K2CAs2 in I4/mmm by r2SCAN (remark: doubtful: it relaxed to a cell whose proportions differ from the given one's by over 8%) -> median energy of optical excitations 2.931 eV
Cs6OSe2 in P-3m1, under 1 GPa by PBEsol -> calculated VBM–CBM gap 2.05 eV
CdHgZn4Se6 in P3m1 by B3LYP -> V/N 26.4 Å³/atom
Fe2Ga2O5 in P-3m1, spins alternating (11-20) planes by LDA (remark: doubtful: it includes the strain energy of another functional's geometry) -> relative energy vs. the run started from ferromagnetic order 163.8 meV per Fe atom
C5H4Br2OS2 in C2/c, under 2 GPa by r2SCAN+D3(BJ) (remark: doubtful: the result may have an error that comes from the set-up or the analysis) -> average electron effective mass 1.45 m_0
BiAs2Te3 in P-3m1, +2.4% shear deformation between [1-100] and [0001] by PBEsol+D3(BJ) -> strain energy 3.200 meV/atom, shear component of the stress tensor 1.576 GPa
TiTaNiCu2 in P4/nmm, -2.4% biaxial strain in the (110) plane by mTASK -> electronic DOS in a window of about ±0.2 eV centered on the Fermi energy 0.502 states/eV per atom
TiNi4Al5 in P4/mmm by MEAM (force field) (remark: doubtful: it relaxed to a cell whose proportions differ from the given one's by over 8%; without LO-TO splitting) -> maximum zone-center phonon frequency (no LO-TO splitting) 431 cm⁻¹
SrRh2SiGe in I4mm by PBEsol -> V/N 18.0 Å³/atom
ScMn2 in Fd-3m by HISS (remark: doubtful; without LO-TO splitting) -> maximum zone-center phonon frequency (no LO-TO splitting) 212 cm⁻¹
BaCu2O2 in I4_1/amd, under uniaxial strain of +2% in the [001] direction by r2SCAN -> strain energy 1.821 meV/atom, σ_uniaxial (tensile > 0) 1.801 GPa
B1 ScN, biaxial ε∥ = +0.5%, (001) plane by r2SCAN (remark: without LO-TO splitting) -> maximum zone-center phonon frequency (no LO-TO splitting) 316 cm⁻¹ [lab value: ScN (Fm-3m): highest zone-centre phonon 340.7 cm⁻¹ (film, spectroscopic ellipsometry)]
Y3Sc3Al2N8 in R3m, +1.5% uniaxial strain along [1-100] by SCAN+rVV10 -> calculated VBM–CBM gap 0.50 eV
C4Cl4S3 in P-1, under 1 GPa by LDA -> calculated VBM–CBM gap 1.18 eV
VPb2 in Fddd by SevenNet-l3i5 (machine-learned potential) -> bulk modulus 72 GPa
VC in P-6m2 by HISS -> V/N 9.0 Å³/atom [lab value: VC (Fm-3m): volume 9.14 Å³/atom (diffraction)]